At the r²SCAN level, BaSrZrTiO6 (Pmm2) shows an atomic volume of 13.6 Å³ per atom.

According to PET-OMAD-S (machine-learned potential), Cl₃Sb₃Sr₂Zr₂ (Amm2, #38) has an atomic volume of 29.4 Å³ per atom.

At the MACE-MPA-0 (machine-learned potential) level, Co₄Fe₅Pt (P4/mmm, #123) shows an atomic volume of 12.2 Å³ per atom.

According to GGA-PBEsol, pyrochlore Ca₂Nb₂O₇ (-1% equibiaxial strain in (110)) has an atomic volume of 12.6 Å³ per atom. In the lab, unstrained Ca2Nb2O7 (Fd-3m) shows a volume of 12.56 Å³/atom (diffraction).

According to LDA, ordered In₀.₇₅Al₀.₂₅N (Pm, #6) has an atomic volume of 13.9 Å³ per atom.

At the GGA-PBEsol level, HfSnSe4 (Cmmm) shows an atomic volume of 26.3 Å³ per atom.

According to PBE+D3(BJ), Mo₂ReSe₈W (Pmm2, #25) (+1% equibiaxial strain in (010)) has an atomic volume of 19.9 Å³ per atom.

At the GGA-PBE level, La₂NP (P4/mmm, #123) shows an atomic volume of 23.5 Å³ per atom.

At the GGA-PBEsol level, RbLaNiO3 (Imm2) (at 2 GPa) shows an atomic volume of 14.4 Å³ per atom.

At the MACE-MPA-0 (machine-learned potential) level, θ-CuGa₂ (-2.25% equibiaxial strain in (001)) shows an atomic volume of 15.4 Å³ per atom. In the lab, unstrained CuGa2 (P4/mmm) shows a volume of 15.59 Å³/atom (diffraction).

According to GGA-PBEsol, ordered In₀.₅Al₀.₅Sb (P3m1, #156) (-0.5% equibiaxial strain in (0001)) has an atomic volume of 31.4 Å³ per atom.

According to r²SCAN, Ag₃W₄ (Fmm2, #42) (-4.5% strain applied along the [001] axis) has an atomic volume of 16.0 Å³ per atom.

According to GGA-PBEsol, ordered Ge₀.₈₇₅Si₀.₁₂₅ (P3m1, #156) has an atomic volume of 22.4 Å³ per atom.

At the r²SCAN level, TaNb2Ru9 (Cmmm) (+1.6% biaxial strain in the (100) plane) shows an atomic volume of 14.9 Å³ per atom.

According to r²SCAN, beta′-AuZn has an atomic volume of 15.6 Å³ per atom. Experiment gives it a volume of 15.48 Å³/atom (diffraction).

According to r²SCAN, Al₂Ti (I4/mmm, #139) has an atomic volume of 16.0 Å³ per atom. Measurements on Al2Ti (Cmmm) find a volume of 16.09 Å³/atom (diffraction).

According to rev-vdW-DF2, CdCuO2 (P4/mmm) has an atomic volume of 11.7 Å³ per atom.

At the PET-OMat-S (machine-learned potential) level, Al₃As₃Mn₆Zr (P6̄m2, #187) (+1.5% equibiaxial strain in (0001)) shows an atomic volume of 14.6 Å³ per atom.

According to PET-OMAD-S (machine-learned potential), NbO₅Ta (Pm, #6) (+2.4% equibiaxial strain in (001)) has an atomic volume of 14.2 Å³ per atom.

According to LDA+U, cubic perovskite F₃KNi (Pm3̄m, #221) (+1.5% equibiaxial strain in (001)) (remark: not the ground state) has an atomic volume of 12.0 Å³ per atom.

According to PET-OMat-S (machine-learned potential), Mn₂OSe (P4̄m2, #115) (+1% equibiaxial strain in (001)) has an atomic volume of 19.3 Å³ per atom.

At the PBE+D3(BJ) level, MgZnO2 (Pmma) (+1% biaxial strain in the (100) plane) shows an atomic volume of 11.4 Å³ per atom.

According to MACE-MPA-0 (machine-learned potential), LaRh3Ga2 (P6/mmm) has an atomic volume of 17.9 Å³ per atom.

According to revPBE, NiRu (P4/mmm, #123) has an atomic volume of 12.6 Å³ per atom.

At the PBE+D3(BJ) level, ordered TiNCl₀.₅Br₀.₅ (Pmm2, #25) (-1.5% equibiaxial strain in (001)) shows an atomic volume of 17.0 Å³ per atom.

According to GGA-PBEsol, HfSiO4 (F-43m) has an atomic volume of 23.4 Å³ per atom. Experiment gives HfSiO4 (I41/amd) a volume of 10.73 Å³/atom (diffraction).

According to LDA, MoTaTe₄ (P6̄m2, #187) has an atomic volume of 24.5 Å³ per atom.

At the r²SCAN level, Sn4SSe3 (P4/mmm) shows an atomic volume of 26.5 Å³ per atom.

According to PBE+U, BaF₁₂Fe₄Na₂ (Cm, #8) has an atomic volume of 14.2 Å³ per atom.

According to GGA-PBE, rhombohedral BiFeO3 (R3c) (+3% biaxial strain in the (0001) plane) has an atomic volume of 13.3 Å³ per atom. In experiments on unstrained BiFeO3 (R3c), the volume is 12.36 Å³/atom (296 K, diffraction).

At the r²SCAN level, ordered Si₁.₅Sn₀.₅C (P3m1, #156) (-1.2% equibiaxial strain in (0001)) shows an atomic volume of 15.5 Å³ per atom.

According to GGA-PBEsol, ordered Au₃Sn₀.₅Ge₀.₅ (Pmm2, #25) has an atomic volume of 17.9 Å³ per atom.